With DFT-PBEsol, we obtain for TlInSeTe (Ima2) (-2% biaxial strain in the (010) plane) a largest Tl–ligand distance in the first coordination shell of 3.534 Å and a perpendicular strain ε_⊥ along the (010) normal of 1.878 %.
Experiment gives Si0.5Ge0.5 (diamond-type random alloy, Fd-3m) a highest zone-centre phonon of 490 cm⁻¹ (film, 300 K, Raman scattering). With DFT-PBEsol, we obtain for monoclinic GeSi (#11) ((001)-plane biaxial strain: +1%) (remark: without LO-TO splitting) a highest-frequency Γ mode without LO–TO splitting of 478 cm^-1.
Calculations on ScAuSTe (Pmm2) with PET-OMAD-S (machine-learned potential) yield an E_f of -0.91 eV per atom.
With PBE+U, we obtain for trigonal CdCu3O4 (#156) (remark: doubtful) a cell volume per atom of 12.9 Å³ per atom.
Calculations on hexagonal NV2 with revPBE yield a DOS within ~0.2 eV of E_F of 0.542 states/eV per atom.
With DFT-PBE, we obtain for h-BN (P = 0.5 GPa) (remark: doubtful) a hole effective mass (harmonic mean over directions) of 0.935 m_0.
Calculations on rhombohedral Ge5N8Sn (#166) with DFT-HSE06 yield a calculated energy gap of 2.64 eV.
Experimentally, As2SnZn (I-42d) has a Young's modulus of 97.7 GPa. Calculations on chalcopyrite As2SnZn with DFT-PBEsol yield a G_VRH of 31.98 GPa, a modulus of elasticity (Hill average) of 81.67 GPa, a C11 of 88.52 GPa, a C12 of 47.35 GPa, a C13 of 46.71 GPa and a C33 of 90.77 GPa.